Simulation summary

According to r2SCAN+rVV10, triclinic AgSbF₈ (P1̄, no. 2) has a volume of 12.9 Å^3/atom. At the r2SCAN+rVV10 level, cubic AlCa₂AsO₆ (Fm3̄m, no. 225) shows a volume of 10.0 Å^3/atom. At the r2SCAN level, tetragonal calcium uranium silicide (CaUSi) (P4/nmm, no. 129) shows a volume of 24.5 Å^3/atom. According to PBEsol, tetragonal Mn-Ni-Cu compound MnNi₂Cu₂ (I4/mmm, no. 139) has a volume of 10.9 Å^3/atom. According to r2SCAN, orthorhombic Lu-Mg-Ni-Cd compound Lu₂MgNiCd (Amm2, no. 38) has a volume of 21.7 Å^3/atom. At the r2SCANh level, monoclinic strontium manganese oxide (Sr₈Mn₈O₂₁) (P2/m, no. 10) shows a volume of 12.1 Å^3/atom. At the r2SCAN+rVV10 level, rhombohedral niobium technetium oxide (NbTcO₆) (R3, no. 146) shows a volume of 12.8 Å^3/atom. At the optB86b-vdW level, monoclinic Ca₂O₂Cl₂ (C2/m, no. 12) shows a volume of 19.3 Å^3/atom. According to r2SCAN, LaSnSb2 (P4/nmm) has a volume of 30.1 Å^3/atom. At the r2SCAN+rVV10 level, GdSeBr (Pmmn) shows a volume of 31.3 Å^3/atom. At the r2SCAN level, hexagonal gadolinium gallium germanide (GdGaGe) (P6̄m2, no. 187) shows a volume of 20.9 Å^3/atom. According to r2SCAN+rVV10, tetragonal strontium tin fluoride (Sr₂SnF₆) (P4/nmm, no. 129) has a volume of 15.6 Å^3/atom. At the r2SCAN level, K2NiF4-type MgK₂F₄ shows a volume of 14.7 Å^3/atom. According to LDA, tetragonal Mg-Rh-Au compound Mg₂RhAu (P4/mmm, no. 123) has a volume of 15.2 Å^3/atom. At the r2SCAN level, ZrGeSi (Cmcm) shows a volume of 17.5 Å^3/atom. At the r2SCAN level, rhombohedral sodium lutetium oxide (NaLuO₂) (R3̄m, no. 166) shows a volume of 13.1 Å^3/atom. According to r2SCAN, PrCuGaGe2 (I4mm) has a volume of 19.2 Å^3/atom. At the r2SCAN level, tetragonal praseodymium rhodium germanide (PrRhGe₃) (I4mm, no. 107) shows a volume of 19.6 Å^3/atom. According to HSE06+D3, orthorhombic AgNbO₇Se₂ (Cmcm, no. 63) has a volume of 13.7 Å^3/atom. Experiment gives it a volume of 14.10 Å³/atom (293 K, diffraction). At the PBE level, orthorhombic Ca-La-Ir-Sn compound CaLa₂Ir₃Sn₃ (Amm2, no. 38) shows a volume of 22.9 Å^3/atom. At the r2SCAN level, cubic rhodium lead carbide (Rh₃PbC) (Pm3̄m, no. 221) shows a volume of 14.3 Å^3/atom. At the r2SCAN level, tetragonal La-Mg-Ni compound La₂MgNi₂ (P4/mbm, no. 127) shows a volume of 22.6 Å^3/atom. According to r2SCAN, Ba3ZrO5 (P4/mmm) has a volume of 18.2 Å^3/atom. According to r2SCAN, cubic Ba-La-Al compound BaLaAl₄ (F4̄3m, no. 216) has a volume of 23.7 Å^3/atom.